When Na2CdSe2 (space group P3m1) is calculated with r2SCAN+rVV10, the computed E_gap is 1.06 eV.
We ran r2SCAN on orthorhombic Mn₂FeAs (space group Cmcm, #63) and found that its ρ_calc is 7.07 g/cm3, its energy relative to competing phases is 38 meV atom⁻¹, its E_coh is 3.73 eV per atom and its total density of states (TDOS) at E_F is 0.21 per eV per atom.
When cubic Na₆VI₈ (space group Fm3̄m, #225) is calculated with PBEsol+DMFT at 600 K, paramagnetic, the maximum DMFT instantaneous local moment √⟨m_z²⟩ is 3.11 Bohr magnetons and the maximum persistent local moment μ_loc (one Cartesian component, paramagnetic DMFT) is 3.0 Bohr magnetons.
We ran r2SCAN on tetragonal CsRbAt₂ (space group I4₁/amd, #141) and found that its net magnetization is 0.00 Bohr magnetons per atom.
When orthorhombic Cs₂Pd₃S₄ (space group Fmmm, #69) is calculated with r2SCAN, the computed min. direct gap is 1.63 eV.
When Ba3Dy4O9 (space group R32) is calculated with r2SCAN, the volume is 17.0 Å3/atom. In the lab, Ba3Dy4O9 (R3) shows a volume of 17.13 Å³/atom (diffraction).
When HfAuAl (space group Pnma) is calculated with r2SCAN, the volume is 18.0 Å3/atom.
We ran r2SCAN on tetragonal LaNiP (space group I4₁md, #109) and found that its shear modulus G is 52 GPa and its Young's modulus E is 136 GPa.
We ran PBE on Ba3NiO4 (space group R-3c) and found that its ρ_calc is 5.91 g/cm3, its energy relative to competing phases is 41 meV atom⁻¹ and its E_coh is 4.99 eV per atom.
When rhombohedral CdPtF₆ (space group R3̄, #148) is calculated with r2SCAN+rVV10, the volume is 13.3 Å3/atom. In experiments on it, the volume is 13.82 Å³/atom (diffraction).
When monoclinic Cs₂SiS₃ (space group C2/m, #12) is calculated with HSEsol, the volume is 32.5 Å3/atom.
We ran r2SCAN+rVV10 on CoF2 (space group P-3m1) and found that its ρ_calc is 4.55 g/cm3, its energy relative to competing phases is 95 meV atom⁻¹ and its E_coh is 4.42 eV per atom. Measurements on CoF2 (P42/mnm) find a cohesive energy of 4.37 eV per atom (heats of formation). Measurements on CoF2 (tetragonal, P42/mnm) find a density of 4.46 g/cm³.
When KTaO3 (space group Pm-3m) is calculated with HSE06, the computed E_gap is 3.58 eV. Experimentally, it has a band gap of 3.4 eV.
When CoMnPN3 (space group Cc) is calculated with r2SCAN+rVV10, the transport spin polarization for the optimal current direction is 0.0 %, the maximal altermagnetic spin-splitting energy is 0.00 eV, the avg. altermagnetic splitting ΔE_avg is 0.000 eV and the stabilization energy of the best altermagnetic state over the best non-altermagnetic state is -68.2 meV per magnetic atom.
We ran r2SCAN+D4 on NbI3 (space group Pmmn) and found that its ρ_calc is 5.29 g/cm3, its energy relative to competing phases is 13 meV atom⁻¹ and its total density of states (TDOS) at E_F is 0.00 per eV per atom.
We ran r2SCAN+U on KCoCl3 (space group R-3c) and found that its volume is 23.1 Å3/atom.